Fe5Ni [Cmmm] / PBE / longest center-to-vertex distance in the Fe coordination polyhedron 2.488 Å
TaMoC2 [R-3m, No. 166], (10-10) plane strained biaxially by +1.2% / r²SCAN (remark: doubtful: it includes the strain energy of another functional's geometry) / elastic strain energy 0.271 meV per atom
Ge3S5Te, 2D sheet / PBE+SOC (remark: doubtful) / WF 5.04 eV
CuYS2 [I-42d, No. 122], using the CuInS2 cell parameters / PBE (remark: doubtful) / direction-averaged hole mass m_h (harmonic mean) 1.885 m_e
Ni2CoSn [Fm-3m, No. 225] / PBEsol / E_f -0.03 eV atom⁻¹
HfSnS2Se2 [Pm, No. 6] / PBE+D3(BJ) / E_f -0.92 eV atom⁻¹
Ga2AlP3 [Imm2, No. 44] / SevenNet-l3i5 (machine-learned potential) / atomic volume 20.8 Å3/atom
hexagonal La2O3 [P-3m1, No. 164], (0001) plane strained biaxially by +3% / PET-OMat-S (machine-learned potential) / atomic volume 16.9 Å3/atom [expt.: unstrained La2O3 (Ia-3): volume 18.62 Å³/atom (diffraction)]